With DFT-PBEsol, we obtain for Cr3 N7 Ti4 (C2/m, #12) a V/N of 8.9 Å³ per atom.

With DFT-PBE, we obtain for hexagonal PtSn a DOS within ~0.2 eV of E_F of 0.396 states/eV per atom and a mean Fermi velocity ⟨v_F⟩ of 9.187 10⁵ m/s.

Calculations on Zn3InScO6 (R3m) (+3% uniaxial strain along [11-20]) with DFT-r2SCAN yield an elastic strain energy of 4.465 meV atom⁻¹ and an axial stress under uniaxial loading (tensile positive) of 3.849 GPa.

With MACE-MPA-0 (machine-learned potential), we obtain for As4 Mn4 Na1 Sc1 (C2/m, #12) an incompressibility of 68 GPa.

With DFT-PBEsol, we obtain for Co1 Hf3 Ni2 P3 (Amm2, #38) an electronic DOS g(E_F) of 0.573 states/eV per atom.

With DFT-r2SCAN, we obtain for Sc1 Si1 Zn1 (P6̄m2, #187) (lattice parameters set to ScAuSi values) a calculated energy band gap of 0.00 eV.

With PET-MAD-S 1.6+D3(BJ) (machine-learned potential), we obtain for chalcopyrite CdGeP₂ (-0.75% uniaxial deformation along [100]) a V/N of 22.1 Å³ per atom. In experiments on unstrained CdGeP2 (I-42d), the volume is 22.15 Å³/atom (diffraction).

With DFT-r2SCAN, we obtain for Mn1 Ru3 (Cmmm, #65) a DOS within ~0.2 eV of E_F of 0.946 states/eV per atom, a mean Fermi velocity ⟨v_F⟩ of 4.942 10⁵ m/s, a spin polarization near the Fermi level of 9.73 % and a maximum local spin moment of 3.399 Bohr magnetons.